First-principles data

[PBE+D3(BJ)] AuAlI4 (space group C2/m), at 3 GPa: volume per atom = 29.5 Å3/atom
[PBE] SnGe6SeTe6 (space group Cm): volume per atom = 28.2 Å3/atom
[MACE-MPA-0 (machine-learned potential)] Mg2Zn3O5 (space group Cm): volume per atom = 12.3 Å3/atom
[EAM (force field)] TiTa6 (space group R-3): volume per atom = 18.0 Å3/atom
[PET-OMat-S (machine-learned potential)] diopside (calcium magnesium disilicate) (space group C2/c): volume per atom = 11.4 Å3/atom [measured: volume 10.97 Å³/atom (diffraction)]
[SevenNet-0 (machine-learned potential)] RuAl2 (space group P-3m1): volume per atom = 14.5 Å3/atom
[PBEsol] InGaN2 (space group P-4m2), uniaxial [001] strain of +1.5%: volume per atom = 13.4 Å3/atom
[PET-OMat-S+D3(BJ) (machine-learned potential)] In8Te3Se3S2 (space group P3m1), uniaxial [1-100] strain of +2.4%: volume per atom = 31.1 Å3/atom
[PBEsol] Nb4CN3 (space group Pm-3m): volume per atom = 10.6 Å3/atom
[r2SCAN] Ba2TiMoO6 (space group Fm-3m): volume per atom = 13.0 Å3/atom
[PBEsol] SnGe (space group P-3m1): volume per atom = 28.6 Å3/atom
[PET-OMat-S (machine-learned potential)] EuZnSiSe4 (space group Ama2), +0.5% biaxial strain in the (010) plane: volume per atom = 26.8 Å3/atom
[PBEsol] InAlSb2 (space group P3m1): volume per atom = 31.8 Å3/atom
[PBE] GaAlP2 (space group Cm), +1.6% biaxial strain in the (001) plane: volume per atom = 21.4 Å3/atom
[LDA] Ge3As4 (space group P31c): volume per atom = 23.5 Å3/atom
[MACE-MPA-0 (machine-learned potential)] SnHfSi2O8 (space group Cmmm): volume per atom = 10.2 Å3/atom
[rev-vdW-DF2] HfSSe (space group R3m): volume per atom = 23.3 Å3/atom
[PBE] RbNaSe (space group F-43m): volume per atom = 36.7 Å3/atom
[r2SCAN] In2GaAlO6 (space group Cm): volume per atom = 11.6 Å3/atom
[BKS (force field)] α-quartz silicon(IV) oxide: volume per atom = 12.7 Å3/atom [measured: volume 12.56 Å³/atom (diffraction)]
[PBEsol] ZrSiC2 (space group P6_3mc), +1.2% biaxial strain parallel to (0001): volume per atom = 13.3 Å3/atom
[PBE+D3(BJ)] SnSeTe (space group P6_3mc): volume per atom = 27.2 Å3/atom
[bond-order (force field)] Cd8Se3Te5 (space group Pm): volume per atom = 31.5 Å3/atom
[PBE+D3(BJ)] MgPbCl2Br2 (space group Cm): volume per atom = 28.5 Å3/atom